PBEsol gives Cs3RbTe2Cl8Br4 (P-4m2) a polycrystalline longitudinal sound velocity of 2.264 km/s, a polycrystalline transverse sound velocity of 1.277 km/s and a Debye temperature derived from elastic moduli of 132.3 K.
PBEsol predicts that Ag2GaGeInO6 (C2) has a polycrystalline longitudinal sound velocity of 4.895 km/s, a polycrystalline transverse sound velocity of 2.294 km/s and a Debye temperature derived from elastic moduli of 322.1 K.
PBEsol gives Cs2Se3SnTeZn (Cm) a polycrystalline longitudinal sound velocity of 2.588 km/s, a polycrystalline transverse sound velocity of 1.442 km/s and a Debye temperature derived from elastic moduli of 149.6 K.
r2SCAN predicts that Al4CoNiPt4 (Amm2) has a polycrystalline longitudinal sound velocity of 4.987 km/s, a polycrystalline transverse sound velocity of 2.549 km/s and a Debye temperature derived from elastic moduli of 355.3 K.
PBEsol predicts that HfO4V (Pmmm) has a polycrystalline longitudinal sound velocity of 6.950 km/s, a polycrystalline transverse sound velocity of 3.617 km/s and a Debye temperature derived from elastic moduli of 538.8 K.
PBEsol predicts that Ta2VN3 (R32) has a polycrystalline longitudinal sound velocity of 7.378 km/s, a polycrystalline transverse sound velocity of 4.431 km/s and a Debye temperature derived from elastic moduli of 678.5 K.
LDA gives rock salt HK a polycrystalline longitudinal sound velocity of 4.591 km/s, a polycrystalline transverse sound velocity of 2.782 km/s and a Debye temperature derived from elastic moduli of 335.0 K.
MACE-MPA-0 (machine-learned potential) predicts that Pt has a polycrystalline longitudinal sound velocity of 3.913 km/s, a polycrystalline transverse sound velocity of 1.544 km/s and a Debye temperature derived from elastic moduli of 207.9 K. Experimentally, it has a longitudinal speed of sound of 4.075 km/s (298 K), a transverse speed of sound of 1.67 km/s (298 K) and a Debye temperature of 235 K (from the heat capacity).